Simulation summary

We ran LDA on a two-dimensional crystal of CIY (in-plane uniaxial ε = +1.5%, ⊥ shortest lattice translation) and found that its cell parameter a is 3.803 angstrom, its b lattice parameter is 7.223 angstrom, its nearest-neighbor distance averaged over all atoms is 2.228 angstrom, its vertical height h between the lowest and highest atoms is 6.811 angstrom, its shortest C–X distance (X in the first shell) is 1.319 angstrom and its longest center-to-vertex distance in the C coordination polyhedron is 1.319 angstrom. We ran PBE on Li2TaSbO6 (space group P4/m) and found that its cell parameter a is 5.410 angstrom, its c is 3.942 angstrom, its calculated density is 5.939 g/cc and its nearest-neighbor distance averaged over all atoms is 2.063 angstrom. When NaFeF3 (space group Cmcm) (+0.5% biaxial strain in the (010) plane) is calculated with PBE, the net spin moment is 0.80 μB/atom. When HgGeF6 (space group P4/mmm) is calculated with PBE+D3 (remark: doubtful: it includes the strain energy of another functional's geometry), the formation enthalpy is -1.78 eV/atom. When L21 AlNbRu2 is calculated with PBEsol, the bulk modulus B is 251 GPa. When ordered Hf0.75Zr0.25O2 (space group P-4m2) is calculated with PBEsol (remark: doubtful), the harmonic mean of the directional hole effective masses is 1.256 m_0. When Mo2ReS8W (space group P3m1) (-1% (0001) biaxial strain) is calculated with PBE, the net spin moment is 0.00 μB/atom. When MgCoGeO4 (space group Imma) (-0.5% biaxial strain in the (010) plane) is calculated with PBEsol, the net spin moment is 0.00 μB/atom. When NbNi3 (space group Pmmn) (+2.4% biaxial strain in the (010) plane) is calculated with r2SCAN, the average DOS within approximately ±0.2 eV of the Fermi level is 0.623 states/eV per atom, the energy difference ΔE with respect to the unstrained lattice is 16.76 meV per atom and the mean biaxial stress (tension positive) is 9.377 GPa. When cubic perovskite LaO3Sc (space group Pm-3m) is calculated with revPBE, the bulk modulus B is 151 GPa. We ran PBEsol on BiPb (space group P-6m2) and found that its bulk modulus B is 53 GPa. When ordered Ge0.5Si0.5O2 (space group P21/c) (uniaxial strain ∥ [100]: +1%, transverse dimensions constant) is calculated with mBJ, the calculated lowest direct band-gap energy E_dir is 4.382 eV. When GeHfO8Zr2 (space group I-4) (-1% (001) biaxial strain) is calculated with PBEsol, the energy difference ΔE with respect to the unstrained lattice is 3.672 meV per atom and the mean biaxial stress (tension positive) is -5.215 GPa. We ran HSEsol on Y3Sc2InN6 (space group P2/m) (-1.5% uniaxial strain along [100]) and found that its calculated electronic band gap is 1.42 eV. When 2H-CuAlO2 (space group P63/mmc) is calculated with PBE0, the calculated lowest direct band-gap energy E_dir is 4.782 eV. When Al3Pt5 (space group Pbam) (+2.4% (001) biaxial strain) is calculated with MEAM (force field), the energy difference ΔE with respect to the unstrained lattice is 12.44 meV per atom and the mean biaxial stress (tension positive) is 5.305 GPa. When AlAs3Ga3P (space group Cm) (+0.8% (010) biaxial strain) is calculated with SevenNet-l3i5+D3(BJ) (machine-learned potential), the atomic volume is 22.3 Å³/atom. When ZrWN2 (space group P-6m2) (+1% uniaxial strain along [0001]) is calculated with PBEsol, the average DOS within approximately ±0.2 eV of the Fermi level is 0.195 states/eV per atom, the mean magnitude of the group velocity on the Fermi surface is 2.937 10⁵ m/s, the energy difference ΔE with respect to the unstrained lattice is 1.335 meV per atom and the uniaxial stress (tension positive) is 4.037 GPa. We ran PBE on La4Rh3 (space group I-43d) and found that its average DOS within approximately ±0.4 eV of the Fermi level is 0.583 states/eV per atom. Experimentally, unstrained BaZr0.5Sn0.5O3 (alloy, Pm-3m) has a band gap of 4.2 eV (UV-vis diffuse reflectance at room temperature). When Ba2O6SnZr (space group Fm-3m) (+1% (001) biaxial strain) is calculated with HSE06@PBE, the calculated electronic band gap is 5.34 eV. We ran PBE+D3(BJ) on S4SnW (space group P-3m1) and found that its calculated density is 6.111 g/cc, its nearest-neighbor distance averaged over all atoms is 2.499 angstrom, its cell parameter a is 3.359 angstrom, its c is 23.97 angstrom and its mean distance between the tin site and the 6 closest atoms is 2.542 angstrom. When Si2GeSn (space group Pmm2) (-1.6% biaxial strain in the (001) plane) is calculated with PBEsol, the atomic volume is 23.9 Å³/atom. In the lab, unstrained GaSe (γ, R3m) shows a highest zone-centre phonon of 307.4 cm⁻¹ (single crystal, 298 K, A1 mode, Raman scattering). When γ-GaSe (space group R3m) (+2.4% biaxial strain in the (0001) plane) is calculated with r²SCAN+D3(BJ) (remark: without LO-TO splitting), the maximum zone-center phonon frequency (no LO-TO splitting) is 303 cm^-1. When SrCaTi2O6 (space group P4/mmm) is calculated with PBEsol, the stiffness matrix element C33 is 358.1 GPa, the stiffness matrix element C44 is 102.6 GPa, the Hill-averaged Poisson ratio is 0.250, the longitudinal wave velocity of the polycrystalline aggregate is 8.581 km s⁻¹, the aggregate shear-wave velocity VS is 4.952 km s⁻¹ and the Debye temperature derived from elastic moduli is 724.0 K. When AsPdRe (space group P31m) is calculated with PBE (remark: doubtful), the average DOS within approximately ±0.2 eV of the Fermi level is 0.867 states/eV per atom. We ran LDA on a two-dimensional crystal of Mo2SnTe8W and found that its average DOS within approximately ±0.2 eV of the Fermi level is 0.456 states/eV per atom. When AlC2Ta3 MAX phase ([0001] axis strained uniaxially by +1.5%) is calculated with PBE, the average DOS within approximately ±0.4 eV of the Fermi level is 0.177 states/eV per atom. When In (space group Pm-3m) is calculated with PBEsol+D3(BJ), the average DOS within approximately ±0.2 eV of the Fermi level is 0.497 states/eV per atom, the mean magnitude of the group velocity on the Fermi surface is 13.91 10⁵ m/s, the stiffness matrix element C11 is 119.9 GPa, the stiffness matrix element C12 is 13.47 GPa and the stiffness matrix element C44 is -6.99 GPa. When CSiTa2 (space group Pmc21) is calculated with PBEsol, the atomic volume is 13.7 Å³/atom. When C2Ge2Hf5Sn (space group R3m) is calculated with PET-MAD-S 1.6 (machine-learned potential) (remark: without LO-TO splitting), the maximum zone-center phonon frequency (no LO-TO splitting) is 697 cm^-1. We ran GFN1-xTB (tight binding) on ordered Ga1.5Al0.5O3 (space group Cm) (-2.4% (100) biaxial strain) and found that its atomic volume is 10.9 Å³/atom. When CuAu-ordered In0.5Ga0.5P (space group P-4m2) is calculated with PET-OMAD-S+D3(BJ) (machine-learned potential), the stiffness matrix element C44 is 45.58 GPa, the Hill-averaged Poisson ratio is 0.305, the hardness (Vickers, empirical estimate) is 5.188 GPa, the longitudinal wave velocity of the polycrystalline aggregate is 5.139 km s⁻¹, the aggregate shear-wave velocity VS is 2.720 km s⁻¹ and the Debye temperature derived from elastic moduli is 322.9 K.